MgCd2Zn3O6 (P3m1), B substituting for Zn (site 2 of 3), 1 in 9 by DFT-PBE -> length of lattice vector a 3.351 Å, unit-cell parameter c 16.45 Å, average distance from the dopant site to its 4 nearest neighbors 1.548 Å, ΔV_atom/V_atom -3.540 %
(001)-oriented Ir2Co3 surface (Immm, #71), 19.4 Å film by CHGNet 0.3.0 (machine-learned potential) -> surface formation energy 2.16 J m-2
SnSi5 (P3m1), (11-20) surface, 4.0 Å film, hydrogen-capped by PBE0 -> electron affinity χ 2.43 eV
SrF2 (I4/mmm, #139), neutral Sr vacancy (VSr), under -2.25% of biaxial strain in the (001) plane, 24-atom cell by DFT-PBEsol -> mean radial shift ⟨Δr⟩ of the defect's first neighbours (negative if inward) 0.129 Å, displacement d_max of the most displaced host atom 0.130 Å
NaIn3 (Fm-3m) by PET-OMat-S (machine-learned potential) -> compression modulus 33 GPa
MoSeTe (P63mc, #186), 2D sheet, 2 layers by PBE+D3(BJ) -> mean distance to the closest neighbouring atom 2.595 Å, vertical distance between the top and bottom atoms 10.10 Å, mean spacing of neighbouring layers 6.603 Å
InBAsP (Pmn21), (100) surface, 7.4 Å film by HSE06@PBE -> VBM depth below vacuum 5.55 eV
beta-GaSe (P63/mmc), sheet, 3 layers by PBE+D3(BJ) -> VBM depth below vacuum 5.30 eV [expt.: GaSe (P-6m2): ionisation energy = 5.4 eV (ultraviolet photoemission in ultrahigh vacuum)]